{"compound": "rock-salt TiC", "system": "[001] axis strained uniaxially by +1.5%", "method": "LDA", "remark": "without LO-TO splitting", "maximum zone-center phonon frequency (no LO-TO splitting) [cm⁻¹]": 559}
{"compound": "CsRbLiRhBr6", "space_group": "P3m1, trigonal", "method": "r²SCAN", "heat of formation [eV/atom]": -1.54}
{"compound": "VMoSi2Ge2", "space_group": "Cm, monoclinic", "method": "HSE", "density of electronic states g(E) within roughly 0.4 eV on either side of the Fermi level [states/eV per atom]": 0.287, "Γ-point frequency of the computational cell's topmost phonon branch [cm⁻¹]": 364.0, "enthalpy of mixing ΔH_mix from the C2/m end members VMoSi4 and VMoGe4 [meV atom⁻¹]": 27.11}
{"compound": "Au5Zn", "space_group": "P2/m, monoclinic", "method": "HSE", "V/N [Å3/atom]": 17.1}
{"compound": "Sr2Mg2PdPtSi4", "space_group": "C222, orthorhombic", "method": "r²SCAN", "distance from Mg to its farthest first-shell neighbor [Å]": 2.616}
{"compound": "ordered Cd0.25Mg0.75Te", "space_group": "Pmm2, orthorhombic", "observed": "Cd0.25Mg0.75Te (alloy, F-43m): band gap = 2.8 eV (film)", "method": "HSE", "theoretical Eg (direct) [eV]": 2.715}
{"compound": "ordered Si0.5Ge0.5", "space_group": "P-3m1, trigonal", "method": "GFN1-xTB (tight binding)", "V/N [Å3/atom]": 23.1}
{"compound": "Hf2ZrAl3", "space_group": "Cmmm", "system": "on the lattice of Hf2ZrIn3", "method": "PET-OMat-S (machine-learned potential)", "lowest Γ-point phonon frequency excluding acoustic modes (imaginary reported as negative) [cm⁻¹]": 97.16}